{"formula": "anti-CdI2-type tantalum hemicarbide", "xc": "PET-OMAD-S (machine-learned potential)", "incompressibility [GPa]": 232}
{"formula": "rock-salt strontium sulphide", "xc": "GGA-PBEsol", "average κL at 300 K [W/m-K]": 12.55, "orientation-averaged phonon thermal conductivity at 300 K for isotopically pure material [W/m-K]": 12.65}
{"formula": "AuCu3-type YSn₃", "xc": "GGA-PBEsol", "mean atomic volume [Å³/atom]": 25.1}
{"formula": "AlB2-type yttrium diboride", "xc": "MACE-MPA-0 (machine-learned potential)", "mean atomic volume [Å³/atom]": 11.9, "experiment": "volume 12.12 Å³/atom (diffraction)"}
{"formula": "Li", "sg": "Fm-3m", "xc": "GGA-PBEsol", "bulk resistivity at room temperature [μΩ cm]": 9.8, "experiment": "Li (Im-3m): resistivity 8.55 μΩ cm (DC)"}
{"formula": "vanadium monoboride", "sg": "Cmcm", "case": "in the NiB lattice", "xc": "GGA-PBEsol", "electron-phonon mass enhancement parameter λ": 0.167, "electron mean free path (EMFP) at 300 K [nm]": 19.49}
{"formula": "zinc-blende gallium(III) phosphide", "xc": "HSE06@PBE", "theoretical lowest direct bandgap [eV]": 2.803, "experiment": "smallest direct gap 2.78 eV (E0 end point of the alloy series)"}
{"formula": "NaMg₂", "sg": "Cmcm", "xc": "GGA-PBEsol", "average bond length from Mg to its 12 closest atoms [angstrom]": 3.297}
{"formula": "rhombohedral potassium niobium oxide", "sg": "R3m", "case": "-2.25% (0001) biaxial strain", "xc": "HSE06@PBE", "theoretical lowest direct bandgap [eV]": 4.584}
{"formula": "GaBNP", "sg": "P3m1", "xc": "PET-OMAD-S (machine-learned potential)", "c44 [GPa]": 83.93, "VRH Poisson's ratio": 0.221, "empirically estimated Vickers hardness [GPa]": 16.54, "longitudinal acoustic velocity (polycrystalline average) [km/s]": 8.283, "polycrystalline transverse sound velocity [km/s]": 4.957, "Debye temperature from elastic constants [K]": 719.6}
{"formula": "Si2N2O", "sg": "Cmc21", "xc": "r²SCAN", "average electron effective mass [m0]": 0.46}
{"formula": "cubic BAs", "sg": "F-43m", "case": "-1.6% biaxial strain in the (111) plane", "xc": "PBE0", "theoretical bandgap energy [eV]": 2.44, "experiment": "unstrained BAs (zincblende, F-43m): band gap 1.82 eV"}
{"formula": "RuCuNb₂", "sg": "P4/mmm", "xc": "PW91", "mean atomic volume [Å³/atom]": 15.8}
{"formula": "TiRh3", "sg": "Pm-3m", "xc": "GGA-PBEsol", "incompressibility [GPa]": 261}
{"formula": "ScAg₂Al", "sg": "Fm-3m", "xc": "PET-OMAD-S (machine-learned potential)", "incompressibility [GPa]": 97}
{"formula": "half-Heusler TiNiSi", "xc": "LDA", "average electron effective mass [m0]": 0.85}
{"formula": "InGaN₂", "sg": "P-4m2", "xc": "HSE06@PBE", "theoretical bandgap energy [eV]": 1.37, "experiment": "In0.5Ga0.5N (alloy, wurtzite, P63mc): band gap 1.75 eV (film, 295 K, optical absorption)"}
{"formula": "TiSnS₄", "sg": "I-4", "xc": "HSE03", "theoretical bandgap energy [eV]": 1.73}
{"formula": "half-Heusler NbCoSb", "xc": "LDA", "remark": "without LO-TO splitting", "highest-frequency Γ mode without LO–TO splitting [cm^-1]": 237}
{"formula": "zinc-blende AlAs", "sg": "F-43m", "xc": "r²SCAN", "mean atomic volume [Å³/atom]": 22.9, "experiment": "volume 22.67 Å³/atom (diffraction)"}
{"formula": "TaZr₂C₂N", "sg": "P3m1", "case": "in the HfZr₂C₂N lattice", "xc": "r²SCAN", "average DOS within approximately ±0.2 eV of the Fermi level [states/eV per atom]": 0.282, "ħω_p (directional average) [eV]": 4.605, "ħω_p,ab [eV]": 4.981, "Drude plasma frequency for light polarized along c [eV]": 3.743, "direction-averaged resistivity scaling figure of merit (ρ0λ) [10⁻¹⁶ Ω m²]": 14.12, "basal-plane resistivity scaling figure of merit (ρ0λ) [10⁻¹⁶ Ω m²]": 12.25}
{"formula": "D03 Cu₃Al", "case": "+2.4% (001) biaxial strain", "xc": "AM05", "mean atomic volume [Å³/atom]": 12.1}
{"formula": "ZrRuN", "sg": "P4/nmm", "xc": "HSEsol", "highest spin moment of any atom [Bohr magnetons]": 0.530}
{"formula": "alpha-molybdenum diboride", "sg": "P6/mmm", "xc": "GGA-PBEsol", "c13 [GPa]": 247.2, "c33 [GPa]": 410.3, "c44 [GPa]": 164.9, "VRH Poisson's ratio": 0.275, "longitudinal acoustic velocity (polycrystalline average) [km/s]": 8.516, "polycrystalline transverse sound velocity [km/s]": 4.747}
{"formula": "HfZrCSi", "sg": "P4/mmm", "xc": "GGA-PBEsol", "remark": "without LO-TO splitting", "highest-frequency Γ mode without LO–TO splitting [cm^-1]": 477}
{"formula": "2H-SnS2", "sg": "P-3m1", "case": "-1% biaxial strain in the (0001) plane", "xc": "PBE+D3", "mean atomic volume [Å³/atom]": 23.1}
{"formula": "GaB₂N₂P", "sg": "P3m1", "xc": "GGA-PBEsol", "remark": "doubtful", "static dielectric constant": 12.0}
{"formula": "wurtzite ZnO", "sg": "P63mc", "case": "-0.8% biaxial strain in the (0001) plane", "xc": "Tersoff (force field)", "strain-induced change in total energy [meV per atom]": 1.049, "average of the two in-plane principal stresses (tension taken as positive) [GPa]": -1.797}
{"formula": "wurtzite zinc telluride", "sg": "P6₃mc", "xc": "LDA", "mean atomic volume [Å³/atom]": 27.0, "experiment": "volume 27.59 Å³/atom (diffraction)"}
{"formula": "CsCl-type ScRu", "xc": "GGA-PBE", "remark": "without LO-TO splitting", "highest-frequency Γ mode without LO–TO splitting [cm^-1]": 209}
{"formula": "LuRu", "sg": "Pm-3m", "xc": "rSCAN", "average DOS within approximately ±0.4 eV of the Fermi level [states/eV per atom]": 0.885}
{"formula": "GaBP₂", "sg": "R3m", "case": "[11-20] axis strained uniaxially by +1.5%", "xc": "GGA-PBE", "mean atomic volume [Å³/atom]": 16.3}